{"compound": "(0001) dhcp Ag surface", "system": "t_film = 11.7 Å", "method": "PBE+D2", "N(E) within ~0.2 eV of E_F [states/eV per atom]": 0.285}
{"compound": "(11-20) Hf3ZrCN3 surface", "space_group": "R3m", "system": "t_film = 4.9 Å", "method": "DFT (PBE)", "N(E) within ~0.2 eV of E_F [states/eV per atom]": 0.542}
{"compound": "Ti2Pd3", "space_group": "Cmcm", "method": "r2SCAN meta-GGA", "N(E) within ~0.2 eV of E_F [states/eV per atom]": 0.719}
{"compound": "EuGe2-type BaSi2", "method": "DFT (PBE)", "N(E) within ~0.2 eV of E_F [states/eV per atom]": 0.329}
{"compound": "CaAu2Cd", "space_group": "Fm-3m", "system": "(110) surface, 7.3 Å film", "method": "AM05", "remark": "doubtful", "N(E) within ~0.2 eV of E_F [states/eV per atom]": 0.423}
{"compound": "CoPd", "space_group": "P-3m1", "experimental value": "CoPd (alloy, Fm-3m): ordered moment 2 μB (for Co, neutron diffuse scattering)", "method": "r2SCAN meta-GGA", "N(E) within ~0.2 eV of E_F [states/eV per atom]": 0.710, "average v_F [10⁵ m/s]": 4.256, "spin polarization near E_F [%]": -64.40, "max. atomic spin moment m_s [μB]": 1.996}
{"compound": "(0 0 1) CaBi2 surface", "space_group": "Cmcm", "system": "t_film = 9.0 Å", "method": "DFT (PBE)", "N(E) within ~0.2 eV of E_F [states/eV per atom]": 0.432}
{"compound": "MoPt", "system": "(100)-cut slab, thickness ≈ 11 Å, indexed as {0001} in the underlying hexagonal cell, Re substituted for the outermost Mo", "method": "BLYP", "N(E) within ~0.2 eV of E_F [states/eV per atom]": 0.895}
{"compound": "PdTa2Se5", "space_group": "Cmcm", "system": "atomically thin sheet, 2-layer-thick film", "method": "r²SCAN+D3(BJ)", "N(E) within ~0.2 eV of E_F [states/eV per atom]": 0.143}
{"compound": "(10-10) hcp Sr surface", "system": "t_film = 7.2 Å", "method": "r2SCAN meta-GGA", "remark": "doubtful", "N(E) within ~0.2 eV of E_F [states/eV per atom]": 1.323}
{"compound": "(1 1 1) AuCu3-type LaSn3 surface", "system": "t_film = 8.2 Å", "method": "PW91", "remark": "doubtful", "N(E) within ~0.2 eV of E_F [states/eV per atom]": 0.429}
{"compound": "(0 0 1) NaCl-type InAs surface", "system": "t_film = 14.4 Å", "method": "PBE+D3(BJ)", "N(E) within ~0.2 eV of E_F [states/eV per atom]": 0.642}
{"compound": "(1 0 0) orthorhombic NiGe surface", "space_group": "Pnma", "system": "t_film = 13.5 Å", "method": "DFT (PBE)", "N(E) within ~0.2 eV of E_F [states/eV per atom]": 0.482}
{"compound": "ZrGa2", "space_group": "Cmmm", "system": "(010) surface, 13.0 Å film", "method": "DFT-LDA", "N(E) within ~0.2 eV of E_F [states/eV per atom]": 0.359}
{"compound": "(1 1 0) rock-salt HfN surface", "system": "t_film = 9.6 Å", "method": "DFT (PBE)", "remark": "doubtful", "N(E) within ~0.2 eV of E_F [states/eV per atom]": 0.421}
{"compound": "(1 0 0) Sc3CoC4 surface", "space_group": "Immm", "system": "t_film = 5.1 Å", "method": "DFT-LDA", "N(E) within ~0.2 eV of E_F [states/eV per atom]": 0.843}
{"compound": "NaTl-type LiCd", "space_group": "Fd-3m", "system": "(111) surface, 3.8 Å film", "method": "DFT (PBEsol)", "remark": "doubtful", "N(E) within ~0.2 eV of E_F [states/eV per atom]": 0.292}
{"compound": "(0 0 1) HfNbO4 surface", "space_group": "I4_1/a", "system": "t_film = 7.8 Å", "method": "r2SCAN meta-GGA", "N(E) within ~0.2 eV of E_F [states/eV per atom]": 0.809}
{"compound": "Na2Au3", "system": "(100) film, about 7 Å thick, with Ag for the outermost Au", "method": "DFT (PBEsol)", "remark": "doubtful", "N(E) within ~0.2 eV of E_F [states/eV per atom]": 0.332}
{"compound": "(1 0 0) HfTiGeSi3 surface", "space_group": "C2", "system": "t_film = 4.3 Å", "method": "DFT-LDA", "N(E) within ~0.2 eV of E_F [states/eV per atom]": 0.576}
{"compound": "(0 1 0) Ti3MoN2 surface", "space_group": "Imm2", "system": "t_film = 4.2 Å", "method": "DFT (PBEsol)", "N(E) within ~0.2 eV of E_F [states/eV per atom]": 0.941}
{"compound": "ZrMoSe2Te2", "space_group": "Pm", "system": "atomically thin sheet, 1L", "method": "r2SCAN meta-GGA", "N(E) within ~0.2 eV of E_F [states/eV per atom]": 0.501}
{"compound": "(0 0 1) PtPb4 surface", "space_group": "Ccce", "system": "t_film = 13.3 Å", "method": "DFT (PBE)", "remark": "doubtful", "N(E) within ~0.2 eV of E_F [states/eV per atom]": 0.513}
{"compound": "(1 0 0) NbMo5 surface", "space_group": "P2/m", "system": "t_film = 5.5 Å", "method": "r2SCAN meta-GGA", "N(E) within ~0.2 eV of E_F [states/eV per atom]": 1.075}
{"compound": "(0 0 1) HfTiSi4 surface", "space_group": "C2/m", "system": "t_film = 21.7 Å", "method": "DFT (PBE)", "N(E) within ~0.2 eV of E_F [states/eV per atom]": 0.220}
{"compound": "NbWN2Cl2", "space_group": "Cm", "system": "sheet, 2 layers", "method": "DFT-LDA", "N(E) within ~0.2 eV of E_F [states/eV per atom]": 0.295}
{"compound": "(0 0 1) rock-salt NiH surface", "system": "t_film = 7.4 Å", "method": "DFT (PBE)", "remark": "doubtful", "N(E) within ~0.2 eV of E_F [states/eV per atom]": 0.536}
{"compound": "NaHg", "system": "(001)-cut slab, film thickness ~8 Å", "method": "WC", "N(E) within ~0.2 eV of E_F [states/eV per atom]": 0.445}
{"compound": "Bi3Se4", "space_group": "R-3m", "method": "PBE+D3", "N(E) within ~0.2 eV of E_F [states/eV per atom]": 0.400}
{"compound": "C16 Zr2Ni", "space_group": "I4/mcm", "method": "DFT (PBEsol)", "N(E) within ~0.2 eV of E_F [states/eV per atom]": 1.087}
{"compound": "(0 1 0) Ti3CoPd2Ge3 surface", "space_group": "Amm2", "system": "t_film = 5.7 Å", "method": "r2SCAN meta-GGA", "N(E) within ~0.2 eV of E_F [states/eV per atom]": 0.793}
{"compound": "orthorhombic PtSi", "space_group": "Pnma", "system": "(010) surface, 5.4 Å film", "method": "DFT (PBE)", "N(E) within ~0.2 eV of E_F [states/eV per atom]": 0.395}